Simulation summary

At the optB88-vdW level, the (001) surface of NbPS (space group Immm) (film thickness 18.0 Å) shows an electronic DOS in a window of about ±0.2 eV centered on the Fermi energy of 0.421 states/eV per atom.

At the PET-OMat-S (machine-learned potential) level, NbWSi4 (space group C2/m) shows an incompressibility of 190 GPa.

According to HSE06@PBE, the (11-20) surface of CuPt-ordered GaP0.5As0.5 (space group R3m) (film thickness 7.8 Å) has a computed electronic band gap of 1.78 eV. As measured, bulk GaP0.5As0.5 (alloy, F-43m) has a band gap of 2.0 eV (300 K).

According to r²SCAN, a 2D sheet of α-germanium monoselenide (space group Pnma) (layer count 3) has an E_vac − E_VBM of 4.69 eV. Experimentally, GeSe (orthorhombic (GeS-type, Pnma)) has an ionisation energy of 5.47 eV (photoemission).

According to GGA-PBE, AuCuSn2 (space group P-3m1) has a volume per atom of 21.4 A^3/atom.

According to GGA-PBE, Bi on the Zr site (3-fold site) in ZrWN2 (space group P-6) (dopant: Bi, 16.7%) has an electronic DOS in a window of about ±0.4 eV centered on the Fermi energy of 0.205 states/eV per atom.

At the r²SCAN level, Ga substituting for Au in L12 AuAg3 (space group Pm-3m) (1 in 8) shows a unit-cell parameter a of 4.108 Å, an avg. dopant–NN distance (12 neighbors) of 2.889 Å and a volumetric strain based on volume per atom of -0.104 %.

According to MACE-MPA-0 (machine-learned potential), IrRuSe4 (space group P2_1/c) has an E_f of -0.40 eV per atom.

At the DFT-LDA level, neutral As on the P site (site 2 of 5) in Ga6P5As (space group P3m1) (36-atom supercell, referenced to the pure elements) (remark: doubtful) shows a defect formation energy of 0.17 eV.

At the GGA-PBE level, W substituting for V in GaVC2 (space group R3m) (1 in 7) shows a unit-cell parameter a of 3.322 Å, a unit-cell edge length c of 15.77 Å, an avg. dopant–NN distance (4 neighbors) of 1.983 Å and a volumetric strain based on volume per atom of 0.989 %.

At the GGA-PBE level, a 2D sheet of ScBi2SbTe6 (space group Cm) (1-layer slab) (remark: doubtful) shows an E_vac − E_VBM of 4.96 eV.

At the r²SCAN+rVV10 level, a 2D sheet of ReSSe (space group P-3m1) (layer count 4) shows a computed electronic band gap of 0.00 eV. As measured, bulk ReSSe (alloy, P-1) has an optical gap of 1.39 eV (exciton peak in optical absorption).

At the GGA-PBE level, the (111) surface of bcc tantalum metal (film thickness 5.7 Å) (remark: doubtful: it includes the strain energy of another functional's geometry) shows a surface energy of 2.74 J m⁻². In experiments on Ta (Im-3m), the mean surface energy is 2.5 J/m² (solid-vapor, at the melting point).

According to GGA-PBE, Si on the Sb site in Ni3Sn2Sb2 (space group C2/m) (-1% biaxial strain in the (001) plane (indexed on the ordered cell), 25% Si doping) has a unit-cell parameter a of 12.22 Å, a unit-cell parameter b of 4.054 Å, a unit-cell edge length c of 5.191 Å, an avg. dopant–NN distance (5 neighbors) of 2.456 Å and a volumetric strain based on volume per atom of -2.749 %.

At the GGA-PBE level, Fe2PtNi (space group Pmmm) shows a softest optical mode frequency at q = 0 (negative if unstable) of 115.7 cm^-1.

According to GGA-PBEsol, Ca on the Ba site in BFN (space group P4/mmm) (1 out of 6) (remark: not the ground state; doubtful) has a substitutional energy of 0.32 eV.

At the GGA-PBE level, ordered Sc0.5Al0.5N (space group P-4m2) shows a unit-cell parameter a of 3.280 Å and a unit-cell edge length c of 4.679 Å.

At the GGA-PBEsol level, the (11-20) surface of Si9C (space group R3m) (film thickness 3.7 Å) shows a CBM depth below vacuum of 4.56 eV.

At the r²SCAN level, Si2CO6 (space group C222) shows a computed electronic band gap of 6.63 eV.

At the GGA-PBE level, the (100) surface of Sr2CoReO6 (space group I4/m) (film thickness 8.4 Å) (remark: not the ground state) shows a surface energy of 0.88 J m⁻².

At the GGA-PBE level, Bi on the Se site in BaMgSe2 (space group R-3m) (1 out of 14) shows a substitutional energy of 3.06 eV.

At the DFT-LDA level, NbTi3O8 (space group Pmm2) shows an electronic DOS in a window of about ±0.4 eV centered on the Fermi energy of 0.491 states/eV per atom.

According to MACE-MPA-0 (machine-learned potential), IrIn2 (space group Fddd) has a volume per atom of 20.5 A^3/atom.

According to r²SCAN, Hf4CN2 (space group I4/mmm) has an electronic DOS in a window of about ±0.4 eV centered on the Fermi energy of 0.406 states/eV per atom.

At the GGA-PBE level, the (101) surface of cadmium indium selenide (space group I-42m) (film thickness 15.5 Å) shows a computed electronic band gap of 0.90 eV. In the lab, bulk CdIn2Se4 (phase not stated) shows a band gap of 1.55 eV (298 K).

According to r²SCAN, a neutral missing Bi atom in bismuth oxyselenide (space group I4/mmm) (25-atom supercell, referenced to the pure elements) (remark: doubtful: it includes the strain energy of another functional's geometry) has a defect formation energy of 4.43 eV.

According to r²SCAN+D4, a neutral missing Li atom (site 2 of 2) in lithium orthothiophosphate (space group I-42m) (32-atom supercell, referenced to the pure elements) (remark: doubtful: it includes the strain energy of another functional's geometry) has a defect formation energy of 3.96 eV.

At the GGA-PBE level, a neutral Ge vacancy in SnGeO4 (space group Cmmm) (24-atom cell) shows an average outward relaxation of the first-neighbor shell around the defect of 0.157 Å and a greatest distance moved by any host atom of 0.258 Å.

According to GGA-PBE, the (001) surface of iron (space group Fm-3m) (film thickness 13.6 Å) (remark: doubtful) has an electronic DOS in a window of about ±0.2 eV centered on the Fermi energy of 1.872 states/eV per atom.

According to r²SCAN, the (110) surface of TlBi (space group F-43m) (9.7 Å film) (remark: doubtful: the cells may differ in a second way, such as a distortion that only some of them made, so their differences needn't come from the stated change) has an electronic DOS in a window of about ±0.2 eV centered on the Fermi energy of 0.106 states/eV per atom.

According to PBE+rVV10L, the (110) surface of CsCl-type cesium iodide (space group Pm-3m) (film thickness 6.6 Å) has a CBM depth below vacuum of 1.70 eV. In the lab, CsI (Pm-3m) shows an electron affinity of 0.1 eV.

According to PBE+D4, In on the Ga site (site 3 of 5) in Ga5AlAs6 (space group P3m1) (1 out of 15) (remark: doubtful: it includes the strain energy of another functional's geometry) has a substitutional energy of 0.37 eV.